Within GGA-PBE, HfPd4AuZn2 (R-3m) is found to have a calculated density of 12.00 g/cm³, a mean nearest-neighbour (NN) spacing of 2.705 Å, a unit-cell parameter a of 4.492 Å, a c lattice constant of 22.14 Å and an average Hf-site bond length (8 nearest neighbors) of 2.720 Å.

When C2 Cs2 Pd1 (P-3m1) is measured, a = 5.633 Å (X-ray powder diffraction). C2 Cs2 Pd1 (No. 164) was studied in GGA-PBEsol, where its calculated density equals 4.653 g/cm³, its mean nearest-neighbour (NN) spacing equals 2.213 Å, its unit-cell parameter a equals 5.580 Å, its c lattice constant equals 5.245 Å and its average Cs-site bond length (12 nearest neighbors) equals 3.627 Å.

In experiments on SnTe (Fm-3m), the density is 6.445 g/cm³ (single crystal, 300 K). zinc-blende stannous telluride was studied in r²SCAN, where its calculated density equals 4.440 g/cm³, its mean nearest-neighbour (NN) spacing equals 3.104 Å, its unit-cell parameter a equals 7.169 Å and its d_min(Sn–any atom) equals 3.104 Å.

Within GGA-PBEsol, Nb1 O4 Zr1 (No. 115) is found to have a calculated density of 6.430 g/cm³, a mean nearest-neighbour (NN) spacing of 2.058 Å, a unit-cell parameter a of 3.559 Å, a c lattice constant of 5.060 Å and an average Nb-site bond length (4 nearest neighbors) of 2.042 Å.

Hg4 S2 Se1 Te1 (No. 1) (P1 site ordering, fraction of unlike pairs = 50%) was studied in GGA-PBEsol, where its calculated density equals 7.812 g/cm³, its mean nearest-neighbour (NN) spacing equals 2.593 Å, its unit-cell parameter a equals 7.494 Å, its unit-cell parameter b equals 8.622 Å and its c lattice constant equals 8.640 Å.

C1 N1 Zr2 (No. 62) was studied in r²SCAN, where its calculated density equals 6.875 g/cm³, its mean nearest-neighbour (NN) spacing equals 2.322 Å, its unit-cell parameter a equals 11.20 Å, its unit-cell parameter b equals 3.232 Å and its c lattice constant equals 5.565 Å.

Within r²SCAN, PbZnF4 (Cmc21) is found to have a calculated density of 6.945 g/cm³, a mean nearest-neighbour (NN) spacing of 2.079 Å, a unit-cell parameter a of 4.088 Å, a unit-cell parameter b of 14.65 Å, a c lattice constant of 5.565 Å and an average Pb-site bond length (9 nearest neighbors) of 2.636 Å.

Pd1 Pt1 S2 (No. 160) was studied in rev-vdW-DF2, where its calculated density equals 8.616 g/cm³, its mean nearest-neighbour (NN) spacing equals 2.329 Å, its unit-cell parameter a equals 3.603 Å, its c lattice constant equals 18.80 Å and its average S-site bond length (3 nearest neighbors) equals 2.329 Å.

Al3AsSb2 (Imm2) was studied in GGA-PBEsol, where its calculated density equals 4.086 g/cm³, its mean nearest-neighbour (NN) spacing equals 2.536 Å, its unit-cell parameter a equals 4.250 Å, its unit-cell parameter b equals 12.74 Å, its c lattice constant equals 5.995 Å and its average Al-site bond length (4 nearest neighbors) equals 2.602 Å.

Experimentally, unstrained PbF2 (CaF2 type, Fm-3m) has a density of 7.762 g/cm³ (powder, 310 K, X-ray diffraction). Within GGA-PBE, β-plumbous fluoride (under biaxial strain of -1.2% in the (001) plane) is found to have a calculated density of 7.664 g/cm³, a mean nearest-neighbour (NN) spacing of 2.584 Å, a shortest center-to-vertex distance in the Pb coordination polyhedron of 2.584 Å, a maximum first-shell bond length around lead of 2.584 Å and an ε⊥ (normal to the (001) plane) of 1.162 %.

Within GGA-PBE, Hf1 N2 Nb1 (No. 141) is found to have a calculated density of 11.07 g/cm³, a mean nearest-neighbour (NN) spacing of 2.225 Å, a unit-cell parameter a of 4.482 Å, a c lattice constant of 8.944 Å and an average Hf-site bond length (6 nearest neighbors) of 2.234 Å.

Li1 S2 Sb1 (No. 141) (external pressure of 4 GPa) was studied in GGA-PBEsol, where its calculated density equals 4.334 g/cm³, its mean nearest-neighbour (NN) spacing equals 2.612 Å and its d_min(Li–any atom) equals 2.602 Å.

Experimentally, Ni2MgIn (Fm-3m) has a = 6.167 Å (Cu2MnAl type). Heusler Ni₂MgIn was studied in GGA-PBEsol, where its calculated density equals 7.516 g/cm³, its mean nearest-neighbour (NN) spacing equals 2.640 Å, its unit-cell parameter a equals 6.097 Å and its average In-site bond length (8 nearest neighbors) equals 2.640 Å.

Within r²SCAN, Nb1 O6 Sr2 Ti1 (No. 123) is found to have a calculated density of 5.429 g/cm³, a mean nearest-neighbour (NN) spacing of 2.150 Å, a unit-cell parameter a of 5.620 Å, a c lattice constant of 3.989 Å and an average Nb-site bond length (6 nearest neighbors) of 1.994 Å.

As measured, WN (hexagonal, P-6m2) has a density of 15940 kg/m³. tungsten mononitride (No. 186) was studied in GGA-PBEsol, where its calculated density equals 14.23 g/cm³, its mean nearest-neighbour (NN) spacing equals 1.987 Å, its unit-cell parameter a equals 2.887 Å, its c lattice constant equals 6.399 Å and its d_min(W–any atom) equals 1.987 Å.

In the lab, GeO2 (phase not stated) shows a density of 4.25 g/cm³. Within GGA-PBEsol, germanium(IV) oxide (No. 70) is found to have a calculated density of 3.500 g/cm³, a mean nearest-neighbour (NN) spacing of 1.731 Å, a unit-cell parameter a of 5.023 Å, a unit-cell parameter b of 10.16 Å, a c lattice constant of 15.55 Å and an average Ge-site bond length (4 nearest neighbors) of 1.736 Å.

In the lab, PdTe2 (Cd(OH)2 (C6) type, P-3m1) shows a density of 8.3 g/cm³ (single crystal, X-ray density). Within rVV10, palladium ditelluride (No. 61) is found to have a calculated density of 7.746 g/cm³, a mean nearest-neighbour (NN) spacing of 2.795 Å, a unit-cell parameter a of 6.757 Å, a unit-cell parameter b of 6.780 Å and an average Te-site bond length (3 nearest neighbors) of 2.800 Å.

CoNi2Al (R3m) was studied in GGA-PBE, where its calculated density equals 7.247 g/cm³, its mean nearest-neighbour (NN) spacing equals 2.467 Å, its unit-cell parameter a equals 2.602 Å, its c lattice constant equals 23.83 Å and its average Ni-site bond length (12 nearest neighbors) equals 2.548 Å.

Within GGA-PBEsol, C2 N4 Si1 (No. 122) is found to have a calculated density of 3.697 g/cm³, a mean nearest-neighbour (NN) spacing of 1.524 Å, a unit-cell parameter a of 5.758 Å, a c lattice constant of 5.860 Å and an average C-site bond length (4 nearest neighbors) of 1.498 Å.

Mg7V (Fm-3m) was studied in GGA-PBE (remark: not the ground state), where its calculated density equals 2.128 g/cm³, its mean nearest-neighbour (NN) spacing equals 3.124 Å, its unit-cell parameter a equals 8.837 Å and its average V-site bond length (12 nearest neighbors) equals 3.124 Å.

Within GGA-PBE, MgCdCo4O6 (Cm) (remark: not the ground state) is found to have a calculated density of 5.120 g/cm³, a mean nearest-neighbour (NN) spacing of 1.993 Å, a unit-cell parameter a of 5.730 Å, a unit-cell parameter b of 9.956 Å, a c lattice constant of 5.327 Å and an angle between the a and c axes of the conventional cell of 90.05 deg.

Al1 Na5 S2 Se2 (No. 4) was studied in GGA-PBEsol, where its calculated density equals 2.574 g/cm³, its mean nearest-neighbour (NN) spacing equals 2.541 Å, its unit-cell parameter a equals 6.766 Å, its unit-cell parameter b equals 8.887 Å, its c lattice constant equals 7.810 Å and its angle between the a and c axes of the conventional cell equals 90.24 deg.

La2ScRuO6 (Fm-3m) was studied in GGA-PBEsol, where its calculated density equals 6.918 g/cm³, its mean nearest-neighbour (NN) spacing equals 2.134 Å, its unit-cell parameter a equals 7.932 Å and its average Ru-site bond length (6 nearest neighbors) equals 1.961 Å.

Within GGA-PBEsol, AgPd2AuGe2 (P3m1) is found to have a calculated density of 11.46 g/cm³, a mean nearest-neighbour (NN) spacing of 2.608 Å, a unit-cell parameter a of 4.332 Å, a c lattice constant of 5.914 Å and an average Ge-site bond length (14 nearest neighbors) of 2.953 Å.

lead zirconate titanate 50/50 (No. 123) was studied in GGA-PBE, where its calculated density equals 7.911 g/cm³, its mean nearest-neighbour (NN) spacing equals 2.162 Å, its unit-cell parameter a equals 4.100 Å, its c lattice constant equals 8.111 Å and its average Pb-site bond length (12 nearest neighbors) equals 2.889 Å.

Measurements on CaCd2Sb2 (P-3m1) find a = 4.649, c = 7.597 Å (diffraction). CaCd2Sb2 (P-3m1) was studied in GGA-PBEsol, where its calculated density equals 6.093 g/cm³, its mean nearest-neighbour (NN) spacing equals 2.923 Å, its unit-cell parameter a equals 4.627 Å, its c lattice constant equals 7.473 Å and its average Sb-site bond length (7 nearest neighbors) equals 3.015 Å.

In the lab, unstrained RuTe2 (pyrite, Pa-3) shows a density of 9.066 g/cm³. cubic ruthenium ditelluride (under biaxial strain of +3% in the (001) plane) was studied in GGA-PBE, where its calculated density equals 8.344 g/cm³, its mean nearest-neighbour (NN) spacing equals 2.685 Å, its shortest center-to-vertex distance in the Ru coordination polyhedron equals 2.685 Å, its maximum first-shell bond length around ruthenium equals 2.743 Å and its ε⊥ (normal to the (001) plane) equals -1.045 %.

Experimentally, CuGaS2 (gallite, I-42d) has a density of 4.35 g/cm³ (calculated from X-ray cell). copper thiogallate (No. 123) was studied in GGA-PBEsol, where its calculated density equals 5.314 g/cm³, its mean nearest-neighbour (NN) spacing equals 2.463 Å, its unit-cell parameter a equals 3.538 Å, its c lattice constant equals 4.926 Å and its average S-site bond length (6 nearest neighbors) equals 2.489 Å.

Experiment gives TiO2 (rutile, P42/mnm) a density of 4.26 g/cm³ (white pigment). titanium(IV) oxide (No. 227) was studied in GGA-PBE, where its calculated density equals 1.794 g/cm³, its mean nearest-neighbour (NN) spacing equals 1.817 Å, its unit-cell parameter a equals 8.394 Å and its average Ti-site bond length (4 nearest neighbors) equals 1.817 Å.

Within GGA-PBEsol, Mo1 O9 Te2 (No. 164) is found to have a calculated density of 5.065 g/cm³, a mean nearest-neighbour (NN) spacing of 1.887 Å, a unit-cell parameter a of 5.350 Å, a c lattice constant of 6.548 Å and an average Te-site bond length (6 nearest neighbors) of 1.895 Å.

Within GGA-PBEsol, Al12 Nb1 (No. 204) is found to have a calculated density of 3.137 g/cm³, a mean nearest-neighbour (NN) spacing of 2.754 Å, a unit-cell parameter a of 7.613 Å and an average Nb-site bond length (12 nearest neighbors) of 2.754 Å.

Al3 Co3 Ta1 Ti1 (No. 166) was studied in r²SCAN, where its calculated density equals 7.601 g/cm³, its mean nearest-neighbour (NN) spacing equals 2.634 Å, its unit-cell parameter a equals 5.367 Å, its c lattice constant equals 12.78 Å and its average Ta-site bond length (12 nearest neighbors) equals 2.659 Å.